Computed values

Cu4MgO3 (Pm) by r2SCAN → volume per atom 10.7 Å³/atom
CrNbSe4 (P3m1, no. 156) by r²SCAN+rVV10 → volume per atom 21.7 Å³/atom
InTiF4 (Cmcm) by r²SCAN+U → volume per atom 15.7 Å³/atom
Bi2CoSnO6 (P21/c) by r²SCAN+U+rVV10 → volume per atom 12.7 Å³/atom
Cs2MnVSe4 (P4_222, no. 93) by r²SCAN+rVV10 → volume per atom 31.9 Å³/atom
Y2C3Te (C2/m), no spin by r²SCAN+rVV10 → volume per atom 19.1 Å³/atom
MgZn2O3 (Cc) by r2SCAN → volume per atom 11.8 Å³/atom
VO2 (P21/c) by r2SCAN → volume per atom 11.0 Å³/atom; vs lab value: volume = 9.79 Å³/atom (diffraction)
CdAl3Sb5 (P63/mmc) by r²SCAN+rVV10 → volume per atom 27.0 Å³/atom
ordered CuSn1.5Si0.5N2 (R-3m, no. 166) by r²SCAN+rVV10 → volume per atom 14.0 Å³/atom
Ca2SnPF3 (R-3m, no. 166) by r2SCAN → volume per atom 17.5 Å³/atom
ZrRu2O6 (Pmn2_1, no. 31) by r2SCAN → volume per atom 11.3 Å³/atom
MoAu3P2 (P21/m), no spin by r²SCAN+rVV10 → volume per atom 17.2 Å³/atom
YScHfO5 (I4/mmm, no. 139) by r2SCAN → volume per atom 15.1 Å³/atom
RuO3 (Pm-3m, no. 221) by r2SCAN → volume per atom 12.8 Å³/atom
Cs5KAsI3 (P2_1, no. 4) by r2SCAN → volume per atom 51.5 Å³/atom
GaNbSbO5 (C2/c, no. 15) by r²SCAN+rVV10 → volume per atom 12.8 Å³/atom
MnFe3ScIn3O12 (Pmma, no. 51) by r²SCAN+U+rVV10 → volume per atom 11.6 Å³/atom
MgCoSb2 (P3, no. 143) by r²SCAN+rVV10 → volume per atom 22.4 Å³/atom
Cu2TiO5 (P-1, no. 2) by r2SCAN → volume per atom 11.2 Å³/atom
ordered In0.5GaAl0.5O3 (R3, no. 146) by r²SCAN+rVV10 → volume per atom 9.9 Å³/atom
Mg3W7N12 (P-31m, no. 162) by PBEsol → volume per atom 10.1 Å³/atom
Cu3Ga2P4 (Cmcm, no. 63) by r²SCAN+rVV10 → volume per atom 16.8 Å³/atom
FeInSn2 (P-3m1, no. 164), non-spin-polarized by r2SCAN → volume per atom 21.5 Å³/atom
YScPa2O8 (P4/mmm) by r2SCAN → volume per atom 12.4 Å³/atom
YGe3N3 (P6_322, no. 182) by r2SCAN → volume per atom 16.7 Å³/atom
La4Cu4O9 (Pmm2, no. 25) by r²SCAN+U → volume per atom 17.1 Å³/atom
Mo3CrC3 (Pmn2_1, no. 31) by r2SCAN → volume per atom 10.7 Å³/atom
AlRhO3 (R-3, no. 148), non-spin-polarized by r²SCAN+U → volume per atom 9.6 Å³/atom
Mg2Sc2O5 (Cmcm) by r2SCAN → volume per atom 10.4 Å³/atom
InAlSnO5 (P2/m) by r²SCAN+rVV10 → volume per atom 12.4 Å³/atom
PrEuTiO4 (P2_1/c, no. 14) by r²SCAN+U → volume per atom 13.9 Å³/atom